First-principles data

When rhombohedral Hg₄S₃Te (space group R3m, #160) is calculated with GGA-PBEsol, the B0 is 53 GPa.

We ran MACE-MPA-0 (machine-learned potential) on LaTi2PdRh (space group I4mm) (remark: without LO-TO splitting) and found that its maximum zone-center phonon frequency (no LO-TO splitting) is 222 cm^-1.

When orthorhombic Ba₂Ta₂O₇ (space group Cmcm, #63) (pressure: 20 GPa) is calculated with HISS+SOC, the calculated Eg is 4.0 eV.

We ran LDA on monoclinic GeSi₃ (space group P2/m, #10) and found that its max. Γ phonon freq. (computed cell) is 505.2 cm^-1.

When cubic WCu₃ (space group Pm3̄m, #221) is calculated with SCAN, the atomic volume is 13 Å^3/atom.

We ran HSE on NiAs-type barium oxide (+1.2% strain applied along the [11̄00] axis) (remark: without LO-TO splitting) and found that its maximum zone-center phonon frequency (no LO-TO splitting) is 435 cm^-1. Measurements on unstrained BaO (Fm-3m) find a highest zone-centre phonon of 146 cm⁻¹ (infrared TO mode).

We ran r²SCAN on orthorhombic Ca₂SnSe₂S (space group Imm2, #44) and found that its calculated density is 4.171 g/cm³, its mean nearest-neighbour (NN) spacing is 2.919 Å, its mean separation ⟨d⟩ between sulfur and its 6 closest neighbors is 2.923 Å and its mean separation ⟨d⟩ between selenium and its 6 closest neighbors is 2.972 Å.

We ran GGA-PBEsol on orthorhombic Hf₃Ag₂AuZn₆ (space group Immm, #71) and found that its calculated density is 11.61 g/cm³, its mean nearest-neighbour (NN) spacing is 2.734 Å, its lattice constant a is 4.484 Å, its lattice parameter b is 6.355 Å, its c-axis lattice parameter is 13.46 Å and its mean separation ⟨d⟩ between silver and its 8 closest neighbors is 2.756 Å.

When cubic zirconium silicate (ZrSiO₄) (space group F4̄3m, #216) (lattice fixed to that of TiSiO₄) is calculated with r2SCAN0, the calculated smallest valence-to-conduction band gap at the same k-point is 7.540 eV.

We ran PET-OMAD-S (machine-learned potential) on trigonal Li₃YSc₂S₃Te₃ (space group P31m, #157) ((101̄0) in-plane biaxial strain of +1.6%, no out-of-plane cell relaxation) and found that its lowest ω_opt(Γ) (< 0 if imaginary) is 60.72 cm^-1.

We ran HISS on BaPt2As (space group I-42d) (-3% uniaxial strain along [110], other dimensions held) and found that its calculated Eg is 0.0 eV.

We ran GGA-PBEsol on tetragonal SrAl₂Se₄ (space group I422, #97) and found that its B0 is 35 GPa.

When NiAs-type NbS (space group P63/mmc) (+1% uniaxial strain along [1-100]) is calculated with LDA, the lowest ω_opt(Γ) (< 0 if imaginary) is 155.9 cm^-1.

When trigonal RbKZn₂As₂ (space group P3̄m1, #164) is calculated with revTPSS, the hole effective mass mh* harmonically averaged over directions is 0.099 m_e.

When orthorhombic silver dicyanamide (AgC₂N₃) (space group Pnma, #62) (-2% strain applied along the [001] axis) is calculated with GAM, the calculated Eg is 3.8 eV.

When post-aragonite strontium carbonate (space group Pmmn, #59) is calculated with GGA-PBEsol, the lowest ω_opt(Γ) (< 0 if imaginary) is -28.49 cm^-1, the ⟨ε∞⟩ is 3.194 and the directionally averaged long-wavelength refractive index is 1.787. In experiments on SrCO3 (Pnma), the refractive index is 1.61 (at 589 nm).

We ran HISS on monoclinic Cu₁₀SnGe (space group C2/m, #12) (pressure: 3 GPa) and found that its N(E) within ~0.4 eV of EF is 0.201 states/eV per atom.

When L12 Fe₃Pt (+2.4% biaxial strain parallel to (110)) is calculated with LDA (VWN), the N(E) within ~0.2 eV of EF is 1.191 states/eV per atom, the average Fermi velocity is 2.917 10⁵ m/s, the DOS spin polarization near EF is -54.45 % and the maximum site-projected spin moment is 2.694 Bohr magnetons. In the lab, unstrained Fe3Pt (Pm-3m) shows an ordered moment of 2.7 μB (for Fe).

When orthorhombic Sn₂PbSi₅ (space group Cmm2, #35) is calculated with GGA-PBEsol, the atomic volume is 25 Å^3/atom.

When monoclinic AlB₅P₅As (space group Pm, #6) (+2% strain applied along the [010] axis) is calculated with GGA-PBEsol, the N(E) within ~0.4 eV of EF is 0.064 states/eV per atom, the strain energy per atom is 3.225 meV per atom and the stress along the uniaxial loading direction (positive for tension) is 4.232 GPa.

When rhombohedral SrMgNiGa (space group R3m, #160) is calculated with MACE-MPA-0 (machine-learned potential), the arithmetic mean of the Voigt and Reuss shear moduli is 18.61 GPa, the isotropic Young's modulus in the Voigt–Reuss–Hill (VRH) scheme is 47.89 GPa, the elastic stiffness c11 is 79.87 GPa, the elastic stiffness c12 is 30.91 GPa, the elastic stiffness c13 is 25.21 GPa and the elastic stiffness c33 is 38.75 GPa.

We ran PET-OMat-S+D3(BJ) (machine-learned potential) on rhombohedral Cd₄Zn₃S₅Te₂ (space group R3m, #160) (-1% biaxial strain parallel to (0001)) and found that its atomic volume is 25 Å^3/atom.

When rhombohedral BaSrPtZn (space group R3m, #160) is calculated with SevenNet-l3i5 (machine-learned potential) (remark: without LO-TO splitting), the maximum zone-center phonon frequency (no LO-TO splitting) is 165 cm^-1.

When cubic HfRh₂Zn (space group Fm3̄m, #225) is calculated with GGA-PBEsol, the intrinsic resistivity at 300 K is 14 μΩ cm.

We ran r2SCAN+D3(BJ) on 1T-VSe2 (space group P-3m1) (+0.8% biaxial strain in the (0001) plane) and found that its lowest ω_opt(Γ) (< 0 if imaginary) is 120.8 cm^-1.

We ran GGA-PBEsol on TiNbMoSi (space group P4mm) and found that its elastic stiffness c13 is 129.3 GPa, its elastic stiffness c33 is 341.4 GPa, its elastic stiffness c44 is 92.51 GPa, its direction-averaged ωp is 4.470 eV, its unscreened plasma energy in the basal plane is 4.667 eV and its unscreened plasma frequency along c is 4.049 eV.

We ran evGW0@PBEsol on SnO2 (space group P42/nmc) and found that its calculated Eg is 2.4 eV. Experimentally, SnO2 (phase not stated) has a band gap of 3.6 eV (macroscopic bulk).

We ran HSE12 on trigonal MgScZr (space group P3m1, #156) and found that its atomic volume is 24 Å^3/atom.

We ran PET-OMAD-S (machine-learned potential) on orthorhombic MgRhZn (space group Amm2, #38) and found that its formation energy from the elements is -0.4 eV atom⁻¹.

When monoclinic Tl₃TeBr (space group C2/m, #12) (-1.5% biaxial strain parallel to (100)) is calculated with GLLB-SC, the calculated Eg is 1.4 eV.

We ran HSE on orthorhombic La₂InSn₃Al₄ (space group Amm2, #38) and found that its atomic volume is 25 Å^3/atom.

When tetragonal LaAuPdGe₂ (space group I4̄m2, #119) is calculated with r2SCAN-L (remark: doubtful: it includes the strain energy of another functional's geometry), the formation energy from the elements is -0.7 eV atom⁻¹.